{"formula": "Hf2Ta2C3F", "sg": "R3m, rhombohedral", "case": "spin polarization neglected", "xc": "DFT (r2SCAN)", "ΔHf [eV atom⁻¹]": -1.10}
{"formula": "NiGeP", "sg": "P21/c, monoclinic", "xc": "DFT (r2SCAN)", "ΔHf [eV atom⁻¹]": -0.28}
{"formula": "CoTiO3", "sg": "R-3", "xc": "hybrid DFT (HSE06)", "ΔHf [eV atom⁻¹]": -2.54, "experimental value": "formation enthalpy = -291.5 kcal/mol (298 K)"}
{"formula": "Al2Ti5N3", "sg": "R-3m, rhombohedral", "xc": "DFT (r2SCAN)", "ΔHf [eV atom⁻¹]": -1.42}
{"formula": "Ti2NF2 MXene", "xc": "DFT (r2SCAN)", "ΔHf [eV atom⁻¹]": -2.72}
{"formula": "NbAsTe", "sg": "Immm, orthorhombic", "xc": "DFT (r2SCAN)", "ΔHf [eV atom⁻¹]": -0.51}
{"formula": "Th2Al3Si", "sg": "Pmm2, orthorhombic", "xc": "DFT (r2SCAN)", "ΔHf [eV atom⁻¹]": -0.54}
{"formula": "Sr2(O2)F2", "sg": "C2/m, monoclinic", "xc": "r2SCAN+rVV10", "ΔHf [eV atom⁻¹]": -3.21}
{"formula": "Mn6FeZnN2", "sg": "P4/mmm", "xc": "DFT (r2SCAN)", "ΔHf [eV atom⁻¹]": -0.32}
{"formula": "Ba2NdBiO6", "sg": "C2/m, monoclinic", "xc": "DFT (r2SCAN)", "ΔHf [eV atom⁻¹]": -2.59}
{"formula": "high carnegieite (NaAlSiO4)", "xc": "r2SCAN+rVV10", "ΔHf [eV atom⁻¹]": -2.98, "experimental value": "NaAlSiO4 (nepheline, P63): formation enthalpy = -2092.8 kJ/mol (298 K)"}
{"formula": "ZnCN2", "sg": "I-4m2, tetragonal", "xc": "r2SCAN+rVV10", "ΔHf [eV atom⁻¹]": -0.16}
{"formula": "Al4CO4", "sg": "Cmc21, orthorhombic", "xc": "r2SCAN+rVV10", "ΔHf [eV atom⁻¹]": -2.53, "experimental value": "formation enthalpy = -2303 kJ/mol (powder, 298.15 K, vapour pressure measurements)"}
{"formula": "alpha-Ca", "case": "spin polarization neglected", "xc": "DFT (r2SCAN)", "ΔHf [eV atom⁻¹]": 0.00}
{"formula": "CaCu2P2", "sg": "I4/mmm", "xc": "r2SCAN+rVV10", "ΔHf [eV atom⁻¹]": -0.66}
{"formula": "CoSbS", "sg": "P213, cubic", "xc": "r2SCAN+rVV10", "ΔHf [eV atom⁻¹]": -0.39}
{"formula": "Cu3Ta22S36", "sg": "Cm, monoclinic", "xc": "DFT (r2SCAN)", "ΔHf [eV atom⁻¹]": -1.13}
{"formula": "CsCr5S8", "sg": "C2/m, monoclinic", "xc": "DFT (r2SCAN)", "ΔHf [eV atom⁻¹]": -1.15}
{"formula": "Ba3Ge4Ta6O26", "sg": "P-62m, hexagonal", "xc": "DFT (r2SCAN)", "ΔHf [eV atom⁻¹]": -2.82}
{"formula": "ReSb7As24Te48", "sg": "Cm, monoclinic", "xc": "r2SCAN+rVV10", "ΔHf [eV atom⁻¹]": 0.00}
{"formula": "CaNiAl4", "sg": "Cmcm, orthorhombic", "xc": "DFT (r2SCAN)", "ΔHf [eV atom⁻¹]": -0.43}
{"formula": "ordered Mg0.2Hg0.8Te", "sg": "I-4, tetragonal", "xc": "DFT (r2SCAN)", "ΔHf [eV atom⁻¹]": -0.37}
{"formula": "Nb4Rh", "sg": "R-3m, rhombohedral", "xc": "DFT (r2SCAN)", "ΔHf [eV atom⁻¹]": -0.18}
{"formula": "TiNb2Mo", "sg": "Immm", "xc": "DFT (r2SCAN)", "ΔHf [eV atom⁻¹]": -0.06}